According to r2SCAN+rVV10, Li<sub>2</sub>Si<sub>3</sub>O<sub>7</sub> (Pbcm) has an E<sub>form</sub> of -2.91 eV atom⁻¹.
At the r2SCANh level, Be<sub>7</sub>Cd<sub>8</sub>SnGe<sub>16</sub>P<sub>32</sub> (C2) (spin polarization neglected) shows an E<sub>form</sub> of -0.17 eV atom⁻¹.
According to HSEsol, Cu<sub>2</sub>SiSe<sub>3</sub> (Cc) has an E<sub>form</sub> of -0.43 eV atom⁻¹.
At the HSE06+D3 level, AgZn<sub>2</sub>InTe<sub>4</sub> (I-42m) shows an E<sub>form</sub> of -0.41 eV atom⁻¹.
At the r2SCAN+rVV10 level, MgZr(PO<sub>4</sub>)<sub>2</sub>·4H<sub>2</sub>O (P-1) shows an E<sub>form</sub> of -2.05 eV atom⁻¹.
According to r2SCAN, Ag<sub>16</sub>Ta<sub>15</sub>WO<sub>48</sub> (R-3) has an E<sub>form</sub> of -2.19 eV atom⁻¹.
According to r2SCAN, Pt45Zn10Sb5N (P4/m) (no spin) has an E<sub>form</sub> of -0.27 eV atom⁻¹.
At the r2SCANh level, Sr<sub>16</sub>Ge<sub>7</sub>O<sub>28</sub>(CO<sub>4</sub>) (P1) shows an E<sub>form</sub> of -2.71 eV atom⁻¹.
At the r2SCAN level, Ag<sub>2</sub>GaAlO<sub>4</sub> (P2/m) shows an E<sub>form</sub> of -1.80 eV atom⁻¹.
At the r2SCAN level, KLuW<sub>2</sub>O<sub>8</sub> (C2/c) shows an E<sub>form</sub> of -2.76 eV atom⁻¹.
At the r2SCAN+rVV10 level, ScGeTe3 (P-31m) shows an E<sub>form</sub> of -0.77 eV atom⁻¹.
At the r2SCAN level, LiRh<sub>3</sub> (Imm2) shows an E<sub>form</sub> of -0.14 eV atom⁻¹.
According to r2SCAN, Bi<sub>15</sub>Sc<sub>16</sub>OsO<sub>48</sub> (P1) has an E<sub>form</sub> of -2.50 eV atom⁻¹.
At the r2SCAN level, RaZn2O3 (Immm) shows an E<sub>form</sub> of -1.95 eV atom⁻¹.
At the r2SCAN level, NiGaF<sub>6</sub> (R-3) shows an E<sub>form</sub> of -2.38 eV atom⁻¹.
At the r2SCAN+rVV10 level, Zr<sub>2</sub>Te<sub>3</sub> (R-3) shows an E<sub>form</sub> of -1.08 eV atom⁻¹.
At the r2SCAN level, Ho2In (P63/mmc) shows an E<sub>form</sub> of -0.48 eV atom⁻¹.
According to r2SCAN, Y<sub>17</sub>NiZr<sub>6</sub>O<sub>36</sub> (P1) has an E<sub>form</sub> of -3.65 eV atom⁻¹.
At the r2SCAN level, Zn<sub>2</sub>AlO<sub>2</sub>N (Cmc2<sub>1</sub>) shows an E<sub>form</sub> of -1.67 eV atom⁻¹.
According to r2SCAN, InAlN<sub>2</sub> (P3m1) has an E<sub>form</sub> of -0.74 eV atom⁻¹.
According to r2SCAN+rVV10, M'-YTaO<sub>4</sub> has an E<sub>form</sub> of -3.62 eV atom⁻¹. Experiment gives it a formation enthalpy of -2067 kJ/mol, or -3.571 eV/atom (M' monoclinic, powder, 298 K, oxide melt solution calorimetry with literature oxide enthalpies).
According to r2SCAN, TaP2 (C2/m) has an E<sub>form</sub> of -0.75 eV atom⁻¹.
According to r2SCAN, α-Gd<sub>2</sub>Mo<sub>3</sub>O<sub>12</sub> has an E<sub>form</sub> of -2.70 eV atom⁻¹.
At the r2SCAN+rVV10 level, Cd<sub>4</sub>TeSe<sub>3</sub> (P-43m) shows an E<sub>form</sub> of -0.66 eV atom⁻¹.
At the r2SCAN level, Ti<sub>2</sub>Si<sub>2</sub>O<sub>7</sub> (C2/m) shows an E<sub>form</sub> of -3.05 eV atom⁻¹.
According to r2SCAN0, Ca<sub>23</sub>CrZr<sub>4</sub>O<sub>32</sub> (P2/m) has an E<sub>form</sub> of -3.29 eV atom⁻¹.
At the r2SCAN+rVV10 level, MgSb<sub>2</sub>Se<sub>4</sub> (C2/m) shows an E<sub>form</sub> of -0.63 eV atom⁻¹.
At the r2SCAN level, Hf<sub>3</sub>Al (P6<sub>3</sub>/mmc) shows an E<sub>form</sub> of -0.24 eV atom⁻¹.
According to r2SCAN, L12 UIr<sub>3</sub> has an E<sub>form</sub> of -0.67 eV atom⁻¹.
According to r2SCANh, La2AgN (Cmcm) has an E<sub>form</sub> of -0.88 eV atom⁻¹.
According to r2SCAN+rVV10, In<sub>2</sub>GeTe (I-42d) has an E<sub>form</sub> of -0.21 eV atom⁻¹.
According to r2SCAN+U, Cs<sub>2</sub>CoO<sub>3</sub> (Cmce) has an E<sub>form</sub> of -1.40 eV atom⁻¹.